We ran r2SCANh on rhombohedral gadolinium indate (R-3c) and found that its largest spin moment on one atom is 6.785 μB. When cubic Mg3ZnTe4 (P-43m) is calculated with r2SCAN+D3(BJ)-ATM (remark: without LO-TO splitting), the highest zone-center phonon frequency is 280 cm⁻¹. We ran PBEsol on CsAg3Se2 (P-3m1) and found that its elastic Debye temperature is 124.3 K. We ran DD-r2SCANH on CdAl2O4 (Pnma) and found that its calculated smallest direct gap is 5.846 eV. When orthorhombic CsZn2 (Imma) is calculated with HSEsol+SOC, the calculated band gap is 0.00 eV. We ran r²SCAN on tetragonal tantalum arsenide (I41md) and found that its formation energy is -0.64 eV per atom. When LiTaOsPb (F-43m) is calculated with LDA, the calculated smallest direct gap is 1.451 eV. When monoclinic Cd4Hg2S3TeSe2 (Cm) (ε_biax = -2.4% in the (001) plane) is calculated with SevenNet-0 (machine-learned potential), the lowest optical phonon at the zone centre (negative if imaginary) is 19.51 cm⁻¹. We ran RPA@r2SCAN on cubic LiScIrSb (F-43m) and found that its formation energy is -0.84 eV per atom. We ran PBEsol on Sr2PbO4 (I4/mmm) (on the lattice of Sr2GeO4) (remark: without LO-TO splitting) and found that its highest zone-center phonon frequency is 1062 cm⁻¹. When 2H-silicon carbide (P63mc) (-1.6% axial strain in the [1-100] direction) is calculated with r²SCAN (remark: without LO-TO splitting), the highest zone-center phonon frequency is 854 cm⁻¹. As measured, unstrained SiC (3-layer polytype, F-43m) has a highest zone-centre phonon of 795 cm⁻¹ (Raman). We ran LDA on tetragonal SrRh2Sn2 (I4/mmm) and found that its density of states within about 0.2 eV of the Fermi level is 0.425 states/eV per atom. When monoclinic Hg2As3P (Pc) is calculated with PET-OMat-S (machine-learned potential), the volume is 27.9 Å³ per atom. We ran M06-SX on hexagonal Ag2LaZn3 (P6/mmm) and found that its density of states within about 0.2 eV of the Fermi level is 0.310 states/eV per atom. We ran HSE06 on trigonal CrTiSi3C5 (P3m1) and found that its largest spin moment on one atom is 2.108 μB. When monoclinic CrCuTe4 (P2/m) (ε_biax = -3% in the (100) plane) is calculated with HSEsol, the net magnetic moment is 0.50 μB per atom. We ran WC on tetragonal Sr3CaGa2 (P4/mmm) and found that its volume is 33.6 Å³ per atom. We ran GFN1-xTB (tight binding) on In2Al2P3As (P-4m2) (+1.5% uniaxial strain along [110]) (remark: without LO-TO splitting) and found that its highest zone-center phonon frequency is 365 cm⁻¹. When tetragonal Li4OI2 (I4/mmm) is calculated with LDA, the mean electron effective mass is 0.69 electron masses. We ran HSE06 on orthorhombic MgCd2Hg2Se5 (Imm2) and found that its calculated band gap is 1.00 eV. When rhombohedral AuAlS2 (R-3m) is calculated with r2SCAN+D4, the mean electron effective mass is 0.32 electron masses. We ran HSE06 on orthorhombic AuCu3 (Pmm2) and found that its density of states within about 0.2 eV of the Fermi level is 0.210 states/eV per atom and its mean Fermi velocity is 11.59 10⁵ m/s. When tetragonal La3In2 (I4/mmm) is calculated with HSEsol, the calculated band gap is 0.00 eV. When monoclinic Sn2Cu (C2/c) is calculated with r²SCAN, the density is 7.563 g/cm³, the mean distance to the nearest neighbour is 2.616 Å, the lattice constant a is 6.622 Å, the lattice constant b is 11.50 Å, the lattice constant c is 4.312 Å and the β of the conventional cell is 126.4 °.